| compound | space group | system | theory | remark | WF [eV] | experimental value |
|---|---|---|---|---|---|---|
| ZrSeTe | P3m1 | sheet, 1 layer | DFT (LDA) | - | 5.17 | - |
| Co₃NiSi₄(100) | P2₁ | 8.9 Å thick film | DFT-PBEsol | - | 4.86 | - |
| Zr3Te2S | R32 | (10-10) surface, 7.4 Å film | DFT-PBEsol | - | 3.76 | - |
| 6R-TaSe₂ | - | isolated sheet, 4 monolayers | DFT-r2SCAN | doubtful | 5.52 | TaSe2 (P63/mmc): work function = 5.5 eV (film, 4 layers, in-situ ultraviolet photoemission) |
| MoPH(11-20) | P-6m2 | 4.5 Å thick film | DFT-PBE | - | 4.44 | - |
| HfZrVN₃(11-20) | P3m1 | 9.5 Å thick film | BLYP | doubtful | 2.57 | - |
| ordered PtGe₀.₅Si₀.₅(100) | Pmma | 4.9 Å thick film | DFT (LDA) | - | 5.10 | - |
| LaNiBN(001) | P4/nmm | 14.7 Å thick film | vdW-DF2 | - | 2.04 | - |
| rocksalt LaSb(001) | - | 16.1 Å thick film | DFT-PBEsol | - | 3.89 | - |
| CrF₂(001) | P2₁/c | 4.7 Å thick film | DFT-PBEsol | - | 4.86 | - |
| ordered PbS₀.₈Se₀.₂(11-20) | R-3m | 6.3 Å thick film | DFT-PBE | - | 4.12 | - |
| ordered Ta₀.₅Nb₀.₅Al₃(010) | C2/m | 9.6 Å thick film | DFT (LDA) | - | 4.29 | - |
| CoCuSi₂ | - | thin film exposing the (010) face, thickness: approx. 11 Å, indexing: ordered cell | DFT-r2SCAN | - | 3.96 | - |
| TiNbB2 | Pmn21 | (100) surface, 4.6 Å film | DFT-PBE | - | 3.92 | - |
| Ge2Sb2Te5 | Cm | (010) surface, 9.0 Å film | DFT-PBE | doubtful | 4.64 | Ge2Sb2Te5 (metastable rock salt, Fm-3m): work function = 5.1 eV (film, (111) face, laser photoemission) |
| NbWS₄ | Pm | isolated sheet, thickness 1 layer | DFT-PBE | - | 5.76 | - |
| Pd2SiGe | Pmc21 | (010) surface, 18.5 Å film | DFT-PBE | - | 4.27 | - |
| L21 Ni₂MnSn(110) | - | 6.4 Å thick film | DFT-PBE | - | 4.50 | - |
| AgIn(100) | C2/m | 9.8 Å thick film | vdW-DF-C09 | - | 4.05 | - |
| SbAs₃P₃I₃ | - | isolated sheet | DFT-PBEsol | doubtful | 4.80 | - |
| HfTiSi2 | Pmn21 | (100) surface, 5.5 Å film | DFT-r2SCAN | - | 3.96 | - |
| ordered Hf₀.₅Ti₀.₅Se₂ | C2/m | isolated sheet, 2 monolayers | PBE+D3(BJ) | - | 5.29 | - |
| FeB-type TiSi | Pnma | (100) surface, 12.9 Å film | DFT-PBEsol | - | 2.98 | - |
| SrAg₂As₂(100) | P4/nmm | 11.0 Å thick film | DFT-PBEsol | - | 4.10 | - |
| Li₃As(111) | Pm-3m | 9.1 Å thick film | DFT (LDA) | - | 3.96 | - |
| Si3Ge | Cc | (010) surface, 13.5 Å film, hydrogen-capped | DFT-PBE | - | 4.17 | - |
| BaSi₂(11-20) | P6/mmm | 10.2 Å thick film | DFT (LDA) | - | 3.32 | - |
| In | Im-3m | (001) surface, 5.7 Å film | DFT-r2SCAN | - | 4.16 | In (I4/mmm): work function = 4.09 eV (polycrystal, photoelectric effect) |
| RuAl | - | thin film exposing the (110) face, thickness ~12 Å, Ti replacing the outermost Al atoms | rev-vdW-DF2 | - | 5.01 | - |
| half-Heusler MnNiAs(110) | - | 4.0 Å thick film | DFT-r2SCAN | - | 4.35 | - |
| Ta(001) | Im-3m | 6.6 Å thick film | DFT-PBEsol | - | 3.94 | work function = 4.15 eV (single crystal, (001) face) |
| MnRh | - | thin film exposing the (110) face, thickness ~8 Å, Re replacing the outermost Mn atoms | DFT-PBE | - | 5.08 | - |